Computed values

| Compound | Space group | Case | experimental value | Method | Result |
|---|---|---|---|---|---|
| AlSbTe | Pnma | (001) surface | - | r²SCAN+rVV10 | ionization potential 5.55 eV |
| Zr<sub>5</sub>Mo | C2/m | (010) slab | - | r2SCAN | surface energy 1.73 J/m² |
| Co<sub>2</sub>Be<sub>2</sub>Si | I4/mmm | - | - | PBEsol | formation energy -0.49 eV per atom |
| Nb4C3O2 | R-3m | - | - | r2SCAN | resistivity at 300 K of a square wire 8 nm wide in r2SCAN 107.6 μΩ cm |
| ordered ZnSe<sub>0.5</sub>S<sub>0.5</sub> | R3m | - | - | G0W0@r²SCAN (with r²SCAN's spin-orbit coupling added) | computed least direct gap by G0W0 with spin-orbit coupling 2.89 eV; computed excess of the least direct gap over the band gap by G0W0 with spin-orbit coupling 0.00 eV |
| Sc<sub>2</sub>Si<sub>4</sub>O<sub>11</sub> | C2 | - | - | r2SCAN | bulk modulus 114 GPa |
| Rb2ZnGaAs2Br | I-4m2 | - | - | r2SCAN | volume 27.8 Å³ per atom |
| ZnAl<sub>2</sub>GeSb<sub>4</sub> | I-42m | temperature: 300, mass of: Al, mass: 112.4 | - | Boltzmann equation in r²SCAN, with Al's mass set to 112.4 | share of the lattice thermal conductivity that is tunnelling between modes at 300 K by the Boltzmann equation in r2SCAN, with one element's mass changed 0.56 %; share of the heat-carrying phonons' scattering that is by four-phonon collisions at 300 K by the Boltzmann equation in r2SCAN, with one element's mass changed 12.2 %; free path beyond which half of the heat is carried at 300 K by the Boltzmann equation in r2SCAN, with one element's mass changed 257.5 nm; lattice thermal conductivity along a at 300 K by the Boltzmann equation in r2SCAN, with one element's mass changed 18.48 W/(m K); lattice thermal conductivity along b at 300 K by the Boltzmann equation in r2SCAN, with one element's mass changed 18.48 W/(m K); lattice thermal conductivity along c at 300 K by the Boltzmann equation in r2SCAN, with one element's mass changed 17.99 W/(m K) |
| Cd<sub>2</sub>ZnBe<sub>7</sub>Te<sub>10</sub> | P-4m2 | - | - | HSE06 | computed least direct gap 2.31 eV |
| Mg<sub>3</sub>TiO<sub>4</sub> | Pm-3m | - | - | r2SCAN | ratio of the second-greatest to the greatest of the three principal plasma energies 0.06; share of sunlight that a flat surface absorbs 68 %; transmittance of daylight through a film 10 nm thick 89 %; plasmonic quality −ε1/ε2 at 633 nm 0.08; reflectance at 633 nm 31 %; mean ε2 of the transitions between bands from 800 to 2500 nm 0.0 |
| Mo3C2 | C2/m | - | Mo3C2 (complex hexagonal, P63/mmc): superconducting temperature 8 K (transition midpoint) | isotropic Eliashberg theory in r²SCAN | superconducting temperature by isotropic Eliashberg theory in r2SCAN 20.7 K |
| Na<sub>3</sub>BiSe<sub>3</sub> | P2<sub>1</sub>3 | - | - | r²SCAN+rVV10 | density 4.88 g/cm³; energy above competing phases 26 meV/atom; cohesive energy 3.01 eV/atom |
| CoTiO<sub>3</sub> | R3c | - | CoTiO3 (R-3): volume 10.31 Å³/atom (diffraction) | r2SCAN | volume 10.2 Å³ per atom |
| BeHfN<sub>2</sub> | R-3m | (01-12) slab | - | r2SCAN | ionization potential 5.04 eV |
| TiAuAl | I4mm | - | - | r2SCAN | volume 16.2 Å³ per atom |
| CrRu<sub>5</sub>B<sub>12</sub> | P-62m | - | - | r2SCAN | computed band gap 0.00 eV |